Simulation summary

[AM05] ThCr2Si2-type BaPd2As2 in I4/mmm, #139: formation energy = -0.8 eV per atom
[MS2] Rb5Li6B11O22 in C2, #5: average volume per atom = 12 A^3/atom; vs measured: volume 12.34 Å³/atom (153 K, diffraction)
[RPBE] V2AlC MAX phase in P63/mmc (remark: the same as without the splitting, since it is a metal in RPBE): top Γ-point phonon frequency ν_max with the long-range dipole-dipole (LO-TO) correction = 682 cm^-1
[revTPSS] LaNi12B6 in Cmc21, #36: average volume per atom = 10 A^3/atom; vs measured: volume 10.37 Å³/atom (diffraction)
[PBE0] Zn2GeO4 in R-3, on the r2SCAN structure: calculated VBM–CBM gap = 4.8 eV; vs measured: band gap 4.4 eV (powder, diffuse reflectance)
[PET-OMAD, harmonic, on a structure that the potential relaxed and DFT didn't] ZnTe in F-43m: TO(Γ) frequency = 184 cm^-1; vs measured: zone-centre TO phonon 22.3 meV, or 180 cm⁻¹ (300 K)
[HSEsol] HoFeO3 in Pnma, #62 (remark: in its own antiferromagnetic order; 4f moments left out): net magnetic moment μ = 0.0 μB per atom; vs measured: saturation moment per atom 0.0082 μB (orthoferrite, in a saturating field, weak ferromagnetic moment of canted antiferromagnet)
[DFT (PBE)] ThSi in Pnma: unit-cell edge length a = 7.985 Å, b = 4.124 Å, c-axis length = 5.896 Å; vs measured: a = 7.88, b = 4.15, c = 5.89 Å (diffraction, on the paper's own axes)
[vdW-DF-cx] antifluorite Na2S in Fm-3m: calculated VBM–CBM gap = 2.5 eV
[PBE0] NaCl-type YbP: net magnetic moment μ = 0.3 μB per atom
[r²SCAN+rVV10] Re2O7 in P212121, #19: energy of cohesion = 5.64 eV per atom; vs measured: cohesive energy 5.2299 eV per atom (rhombic, 0 K)
[B3LYP] orthorhombic Cu2CdGeS4: formation energy = -0.6 eV per atom